formula; symmetry; system; theory; result; measured
TeO3; C2/m; sheet, 3 layers; HSE06+D3; "calculated smallest direct gap 4.572 eV; hole effective mass (harmonic mean over directions) 4.602 m₀"; -
Ge6SiC(010); Cm, No. 8; 7.5 Å film; r²SCAN; calculated smallest direct gap 0.303 eV; -
AlAuS2(001); C2/c, No. 15; 11.7 Å film; HSE12s; calculated smallest direct gap 2.784 eV; -
AlGa2P2Sb(010); Cm, No. 8; 8.0 Å film; LDA; calculated smallest direct gap 1.134 eV; -
InGa2AlO6; C2/c; (100) surface, 9.3 Å film; sX-LDA; calculated smallest direct gap 4.006 eV; -
CdPb5S6(010); C2/m, No. 12; 18.5 Å film; PBEsol; calculated smallest direct gap 0.560 eV; -
ordered ReS0.5Se1.5; P-1, No. 2; 2D sheet, 2 layers; HISS; calculated smallest direct gap 2.046 eV; -
Zn2CdSe3(10-10); P31m, No. 157; 12.2 Å film; HSE12s+SOC; calculated smallest direct gap 2.514 eV; -
BeCdSe2; Pna21; (100) surface, 6.7 Å film; HISS; calculated smallest direct gap 3.398 eV; -
Rb4HfTe4; I-42m; -; HSE06; calculated smallest direct gap 3.184 eV; -
Pb3SSe2; C2/c; -; HSE06; calculated smallest direct gap 0.857 eV; -
Rb2HOCl; P2_1/m, No. 11; -; sX-LDA; calculated smallest direct gap 4.736 eV; -
SnCa2Te3(11-20); P-3m1, No. 164; 11.1 Å film; HSE06; calculated smallest direct gap 1.258 eV; -
Mg2RaS3(010); Immm, No. 71; 5.2 Å film; HISS; calculated smallest direct gap 4.254 eV; -
SnHfGe2O8(100); Imm2, No. 44; 9.8 Å film; HISS; calculated smallest direct gap 3.623 eV; -
MoW2S6; Cm, No. 8; 2D sheet, 1 layer; HSE06@PBE; calculated smallest direct gap 2.215 eV; -
Be2MgN2(10-11); P-3m1, No. 164; 13.6 Å film; HSE06; calculated smallest direct gap 3.695 eV; -
CaHgI2; R-3m; (11-20) surface, 11.0 Å film; HSEsol; calculated smallest direct gap 3.894 eV; -
PtSn4S8Se2; Cm, No. 8; -; HISS; calculated smallest direct gap 2.283 eV; -
ilmenite-type ZnSnO3; R-3; (0001) surface, 14.0 Å film; HSE06@PBE; calculated smallest direct gap 3.639 eV; bulk ZnSnO3 (R-3): band gap 3.7 eV (powder, optical absorption)
BaS3 (barium trisulfide); Aea2, No. 41; -; PBEsol; calculated smallest direct gap 0.963 eV; BaS3 (P-421m): optical gap 2.6 eV (give or take 0.1, at room temperature, from a Tauc plot of transmittance, on a polycrystalline film)
Ga2SSeTe(010); Cm, No. 8; 9.7 Å film; PBEsol; calculated smallest direct gap 1.441 eV; -
ordered Sn0.2Ge0.8(100); I4_1/a, No. 88; 9.2 Å film, hydrogen-capped; PBEsol; calculated smallest direct gap 1.471 eV; -
InGaS2Se; Cm; (010) surface, 3.8 Å film; PBEsol; calculated smallest direct gap 2.325 eV; -